DFT results

With PBE+D3(BJ), we obtain for phosphorus substituting for sulfur (site 3 of 3) in ordered MoS1.5Se0.5 [Pmn21] (16.7% P-doped) a lattice parameter a of 3.206 Å, a lattice parameter b of 11.85 Å, a c lattice constant of 5.544 Å, a doped-site bond distance d_avg, averaged over the 3 nearest neighbours of 2.410 Å and a relative change in volume per atom of -2.880 %. Calculations on NiCoSi4 [R-3m] with PBE yield a density of electronic states g(E) within roughly 0.2 eV on either side of the Fermi level of 0.188 states/eV per atom. Calculations on a neutral magnesium-on-antimony antisite defect in Mg6GaSb [Pmm2] (32-atom simulation cell) with PBE yield a density of electronic states g(E) within roughly 0.4 eV on either side of the Fermi level of 0.439 states/eV per atom. Calculations on iron substituting for magnesium in B4 MgO (1 out of 18) with mBJ yield a net magnetic moment of the simulation cell (spin only) of 4 Bohr magnetons and a maximum site-projected spin moment of 3.639 Bohr magnetons. With PBE, we obtain for the (010) surface of monoclinic ZrO2 [P21/c] (10.5 Å film) a theoretical energy band gap of 1.98 eV. Measurements on bulk ZrO2 (P21/c) find a band gap of 5.5 eV. With PBEsol, we obtain for the (11-20) surface of Ga2AlSbAs2 [P3m1] (4.1 Å film) an E_vac − E_CBM of 3.75 eV. Calculations on the (0 1 0) surface of pyrite-type PdSe2 (12.5 Å thin film) with PBEsol yield a density of electronic states g(E) within roughly 0.2 eV on either side of the Fermi level of 0.467 states/eV per atom. Calculations on the (0 0 1) surface of C49 TiSi2 [Cmcm] (5.4 Å thin film) with PBEsol yield a workfunction of 4.33 eV. Experimentally, TiSi2 (Fddd) has a work function of 4 eV (approximate mid-value of reported values). With PBEsol, we obtain for ordered Sn0.25Si0.125Ge0.625 [Ima2] a density of electronic states g(E) within roughly 0.4 eV on either side of the Fermi level of 0.106 states/eV per atom. Calculations on ScNbCo2Sb2 [R3m] with PBE yield a theoretical energy band gap of 0.95 eV. Calculations on LiCu2VS4 [P-42m] with PBEsol (remark: doubtful) yield a reciprocal of the direction-averaged inverse hole effective mass of 0.820 m_0. Calculations on a 2D form of Hf2ZrS6 [C2/m] (1-layer slab) with vdW-DF-C09 yield an enthalpy of formation of -1.74 eV/atom.